Simulation summary

r2SCAN predicts that monoclinic YCoRu₃B₄ (space group P2₁/m) has a heat of formation of -0.5 eV/atom.

HSE06 predicts that rhombohedral NaSnAs (space group R3m) has a calculated bandgap of 0.6 eV. In experiments on NaSnAs (P63mc), the band gap is 0.65 eV (powder, diffuse reflectance).

r²SCAN+rVV10 predicts that Zn(OH)2·H2O (space group P21) has a net magnetic moment μ of 0.0 μB per atom.

r²SCAN+rVV10 gives hexagonal Hf₉S (space group P6̄m2) a calculated bandgap of 0.0 eV.

r2SCAN predicts that monoclinic Sr₂MgWO₆ (space group P2₁/c) has a mass density of 6.43 g/cc and a cohesive energy per atom of 6.05 eV/atom.

r2SCAN predicts that SrNi2P4 (space group I4/mmm) has a mass density of 4.62 g/cc, a ΔE vs. competing phases of -26 meV per atom, a cohesive energy per atom of 4.25 eV/atom and a total DOS at the Fermi energy of 0.30 per eV per atom.

r²SCAN+U predicts that orthorhombic Cs₂V₂HF₅ (space group Amm2) has a calculated direct gap Eg^dir of 3.48 eV.

PET-OMAD, anharmonic (SCPH), static frequency at 300 K (on a structure that the potential relaxed and DFT didn't) predicts that Ba2Cu4Zr3S10 (space group C2/m) (temperature: 300) has a static frequency of the lowest Γ-point optical phonon at 300 K from SCPH with a machine-learned potential of 36 cm^-1.

r2SCAN gives rhombohedral Rh₃Se₈ (space group R3̄) a Se-p fraction of N(EF) of 42 %.

vdW-DF3-opt2 predicts that trigonal Ir₃SBr₇ (space group P3m1) has a V/N of 24 Å3/atom.

r2SCAN predicts that U8C7As4 (space group P2/m) has a mass density of 11.08 g/cc, a ΔE vs. competing phases of 32 meV per atom, a cohesive energy per atom of 6.34 eV/atom and a total DOS at the Fermi energy of 0.34 per eV per atom.

r2SCAN predicts that monoclinic Hf₃Zr₂N₆ (space group C2/m) has a mass density of 9.62 g/cc, a ΔE vs. competing phases of 34 meV per atom, a cohesive energy per atom of 7.25 eV/atom and a total DOS at the Fermi energy of 0.23 per eV per atom.

HSE06 gives Sc6WO12 (space group R-3) a calculated bandgap of 4.7 eV.

r2SCAN predicts that Ca2NpSnN (space group P4/mmm) has a V/N of 23 Å3/atom.

r²SCAN+rVV10 predicts that cubic HgIn₂O₄ (space group Fd3̄m) has a net magnetic moment μ of 0.0 μB per atom.

r2SCAN predicts that orthorhombic V₂O₅ (space group Fdd2) has a V/N of 20 Å3/atom. As measured, V2O5 (Pmmn) has a volume of 12.80 Å³/atom (292 K, diffraction).